cadmium telluride, -2.4% (001) biaxial strain
functional: PBE+D3(BJ)
remark: without LO-TO splitting
highest Γ-point phonon frequency: 154 cm⁻¹
lab value: unstrained CdTe (F-43m): highest zone-centre phonon 141 cm⁻¹ (Raman scattering)

Mg2Zn4S5Se (space group P3m1, #156)
functional: MACE-MPA-0 (machine-learned potential)
V/N: 22 Å³/atom